First-principles data

formula & space group & system & theory & remark & result & observed \\
\hline
ZrTa2C3 & I4/mmm & (001) surface, 20.3 Å film & PET-OMAD-S (machine-learned potential) & - & surface energy per unit area 1.82 J m-2 & - \\
fluorite-type CoSi$_{2}$ & - & Sb$_{\mathrm{Co}}$, sublattice concentration 1/8 & DFT (LDA) & doubtful: it includes the strain energy of another functional's geometry & substitution energy E$_{sub}$ 4.54 eV & - \\
cubic B1 Co6 Ti2 (111) & Fm$\bar{3}$m, No. 225 & film thickness 4.2 Å & PBEsol+DMFT & - & largest local d moment surviving at long times in the paramagnet 0.567 μB; maximum equal-time d-shell moment 1.610 μB; quasiparticle mass enhancement factor m*/m$_{b}$ 1.929 & - \\
rhombohedral Nb7 Rh1 & R$\bar{3}$m, No. 166 & neutral V$_{\mathrm{Nb}}$ (site 3 of 3), 32-atom supercell, Rh-rich conditions & DFT-PBEsol & - & defect formation enthalpy ΔH$_{f}$ 3.29 eV & - \\
tetragonal Ag1 Al3 Fe2 & P4/mmm, No. 123 & - & DFT-r2SCAN & - & total magnetic moment per atom 0.18 μB/atom & - \\
Ta2Te3 & - & S substituting for Te (site 2 of 3) in a sheet, 1 in 18 & DFT-PBEsol & doubtful & work function Φ 4.71 eV & - \\
tetragonal N2 Ti1 Zr1 (001) & I4$_{1}$/amd, No. 141 & film thickness 10.9 Å & DFT-r2SCAN & - & DOS near E$_{F}$ (about ±0.2 eV) 0.410 states/eV per atom & - \\
rhombohedral C5 Mo1 Ti2 V2 & R3m, No. 160 & - & DFT-HSE06 & - & DOS near E$_{F}$ (about ±0.4 eV) 0.338 states/eV per atom & - \\
NiCr2S4 & C2/m & (001) surface, 10.3 Å film & DFT-r2SCAN & doubtful & DOS near E$_{F}$ (about ±0.2 eV) 0.291 states/eV per atom; spin polarization P close to the Fermi level 98.31 %; maximum site-projected spin moment 2.790 μB & - \\
Se2 Sn1 & - & Bi$_{\mathrm{Se}}$ in a sheet, sublattice concentration 1/24 & DFT-HSE06 & - & theoretical widest band gap in the vicinity of the Fermi level 0.865 eV; theoretical occupied-unoccupied gap 0.000 eV & - \\
rhombohedral La4 O12 Ti3 & R$\bar{3}$, No. 148 & In$_{\mathrm{Ti}}$ (site 2 of 2), sublattice concentration 1/6 & DFT-r2SCAN & - & a-axis lattice constant 5.608 Å; c 26.26 Å; mean distance between the dopant and its 6 nearest neighbours 2.132 Å; relative change in mean atomic volume 1.825 % & - \\
orthorhombic Ag2 O3 & Fdd2, No. 43 & Ir$_{\mathrm{Ag}}$, sublattice concentration 1/12 & DFT-r2SCAN & - & a-axis lattice constant 10.77 Å; unit cell dimension b 13.17 Å; c 3.498 Å; mean distance between the dopant and its 4 nearest neighbours 1.884 Å; relative change in mean atomic volume -1.121 % & - \\
tetragonal Al1 Pt1 Ru1 Ti1 (110) & P4mm, No. 99 & film thickness 11.1 Å & DFT-PBEsol & - & surface energy per unit area 1.73 J m-2 & - \\
tetragonal Bi2 Ca1 Rh1 (101) & P4/nmm, No. 129 & film thickness 8.2 Å & SCAN+rVV10 & doubtful: it includes the strain energy of another functional's geometry & surface energy per unit area 0.67 J m-2 & - \\
hexagonal Co1 Pt2 (10$\bar{1}$0) & P$\bar{6}$2m, No. 189 & film thickness 12.6 Å & DFT-HSE06 & - & DOS near E$_{F}$ (about ±0.2 eV) 0.314 states/eV per atom; spin polarization P close to the Fermi level -28.31 %; maximum site-projected spin moment 2.506 μB & - \\
tetragonal Co1 Ni4 Rh4 (110) & I4/mmm, No. 139 & film thickness 10.8 Å & DFT-PBEsol & doubtful & surface energy per unit area 2.26 J m-2 & - \\
trigonal Ge2 Sb2 Se5 & P$\bar{3}$m1, No. 164 & sheet, 1-layer & DFT (LDA) & - & valence band maximum below the vacuum level 5.33 eV & - \\
rhombohedral Ti1 W1 & R3, No. 146 & Nb$_{\mathrm{Ti}}$ (12-fold site), sublattice concentration 1/16 & DFT-HSE06 & - & DOS near E$_{F}$ (about ±0.4 eV) 0.603 states/eV per atom & - \\
orthorhombic Nb1 Te5 & Cmcm, No. 63 & neutral Te$_{\mathrm{Nb}}$, 36-atom host supercell & r2SCAN+rVV10 & - & DOS near E$_{F}$ (about ±0.4 eV) 0.390 states/eV per atom & - \\
Ti2RhPtCu2Al2 & P-4m2 & neutral Rh-on-Al antisite, 32-atom cell, from the pure elements & r2SCAN+SOC & doubtful: it includes the strain energy of another functional's geometry & defect formation enthalpy ΔH$_{f}$ 1.36 eV & - \\
orthorhombic Al1 Ga1 N3 Sc1 & Cmc2$_{1}$, No. 36 & neutral Sc$_{\mathrm{Al}}$, 24-atom host supercell & DFT-r2SCAN & - & average outward movement of the atoms coordinating the defect site 0.141 Å; largest displacement magnitude among host-lattice atoms 0.197 Å & - \\
trigonal Ca1 O6 Ru2 & P$\bar{3}$1m, No. 162 & - & SevenNet-0 (machine-learned potential) & - & elastic modulus C$_{44}$ 28.28 GPa; Poisson's ratio (Hill) 0.370; longitudinal sound speed in the polycrystalline material 5.198 km s⁻¹; S-wave velocity of the polycrystalline material 2.361 km s⁻¹; Debye temperature derived from elastic moduli 336.1 K & - \\
tetragonal Ir2 Mo1 (001) & I4$_{1}$/amd, No. 141 & film thickness 17.3 Å & DFT-HSE06 & - & theoretical energy gap 0.00 eV & - \\
orthorhombic Hf1 Sr2 Te4 (100) & Pbam, No. 55 & film thickness 8.2 Å & LAK & - & valence band maximum below the vacuum level 4.75 eV & - \\
cubic F6 Fr2 Lu1 Rb1 & Fm$\bar{3}$m, No. 225 & - & r2SCAN+D3(BJ)-ATM & doubtful & directionally averaged hole effective mass (harmonic mean) 8.265 m_e & - \\
triclinic Ge7 S3 Se1 Te3 & P1, No. 1 & C$_{\mathrm{Ge}}$ (site 3 of 7), sublattice concentration 1/14 & DFT-PBEsol & doubtful & c 19.57 Å; mean distance between the dopant and its 6 nearest neighbours 2.829 Å & - \\
tetragonal Mo5 Nb4 Ta1 (110) & P4/mmm, No. 123 & film thickness 6.8 Å & r2SCAN+SOC & - & work function Φ 4.63 eV & - \\
monoclinic Cr1 Cs1 P2 S7 & C2, No. 5 & As$_{\mathrm{S}}$ (site 1 of 4), sublattice concentration 1/28 & SOGGA & doubtful: the run may have ended in a false, metastable or unconverged electronic or spin state & M$_{tot}$ per cell 13 μB & - \\
orthorhombic Ca1 Cu1 S3 Sc1 & Cmcm, No. 63 & Pb$_{\mathrm{Sc}}$, sublattice concentration 1/6 & DFT-r2SCAN & - & a-axis lattice constant 3.775 Å; unit cell dimension b 12.56 Å; c 9.979 Å; mean distance between the dopant and its 6 nearest neighbours 2.867 Å; relative change in mean atomic volume 3.894 % & - \\
Pb2SeTe & P2/m & (110) surface, 3.8 Å film & HSE12 & - & theoretical energy gap 1.19 eV & bulk PbSe0.5Te0.5 (alloy, Fm-3m): band gap 0.3 eV (300 K, optical gap) \\
rhombohedral Cr1 Mn2 Te6 Ti1 & R3, No. 146 & neutral V$_{\mathrm{Te}}$ (site 2 of 2), 30-atom supercell, elemental reference states & PET-OMat-S (machine-learned potential) & - & defect formation enthalpy ΔH$_{f}$ 1.77 eV & - \\
monoclinic Ba2 O2 S2 Si1 & P2$_{1}$/m, No. 11 & Cl$_{\mathrm{S}}$ (5-fold site), sublattice concentration 1/8 & MS2 & - & M$_{tot}$ per cell 1 μB; maximum site-projected spin moment 0.204 μB & - \\